Simulation summary

VCoP$_{2}$ (P6$_{3}$/mmc, hexagonal) | PBE | formation energy from the elements: -0.7 eV/atom
rock-salt ZrN (Fm-3m) | PBE | formation energy from the elements: -1.8 eV/atom; vs experiment: formation enthalpy = -365.3 kJ/mol (298 K, NIST-JANAF thermochemical tables)
Pt$_{2}$HfSe$_{6}$ (C2/m, monoclinic), freestanding sheet, 1-layer | PBE+D3(BJ) | formation energy from the elements: -0.5 eV/atom
lanthanum iodide (R$\bar{3}$, rhombohedral) | SevenNet-l3i5+D3(BJ) (machine-learned potential) | formation energy from the elements: -1.8 eV/atom; vs experiment: LaI3 (Cmcm): formation enthalpy = -657.3 kJ/mol, or -1.703 eV/atom (298 K)
MgHfAs2 (I-42d) | SevenNet-l3i5 (machine-learned potential) | formation energy from the elements: -0.5 eV/atom
ordered NiGe$_{0.5}$Si$_{0.5}$ (P2$_{1}$/m, monoclinic) | PBE | formation energy from the elements: -0.4 eV/atom
In$_{3}$P$_{2}$Sb (P3m1, trigonal) | PBEsol | formation energy from the elements: -0.1 eV/atom
W$_{2}$NbS$_{6}$ (Cm, monoclinic) | MACE-MPA-0 (machine-learned potential) (remark: doubtful: it includes the strain energy of another functional's geometry) | formation energy from the elements: -0.9 eV/atom
In$_{2}$Ni$_{3}$Sb$_{2}$ (C2/m, monoclinic) | PBE | formation energy from the elements: -0.2 eV/atom
RuPt (C2/m) | PBE (remark: doubtful: it includes the strain energy of another functional's geometry) | formation energy from the elements: 0.1 eV/atom
ScBSO2 (Cc) | PBE | formation energy from the elements: -2.3 eV/atom
ordered Sn$_{0.5}$Ge$_{0.5}$N (Ima2, orthorhombic) | r2SCAN (remark: doubtful) | formation energy from the elements: 0.0 eV/atom
HInO$_{2}$ (Pmn2$_{1}$, orthorhombic) | LAK (remark: doubtful: it includes the strain energy of another functional's geometry) | formation energy from the elements: -1.7 eV/atom
ZrHf$_{2}$CN$_{2}$ (Pm, monoclinic) | PBEsol | formation energy from the elements: -1.7 eV/atom
ordered Zr$_{0.5}$Ti$_{0.5}$S$_{2}$ (P2$_{1}$2$_{1}$2, orthorhombic) | SevenNet-l3i5 (machine-learned potential) | formation energy from the elements: -1.3 eV/atom
Zr$_{5}$Hf (P6/mmm, hexagonal) | PET-OMAD-S (machine-learned potential) | formation energy from the elements: 0.0 eV/atom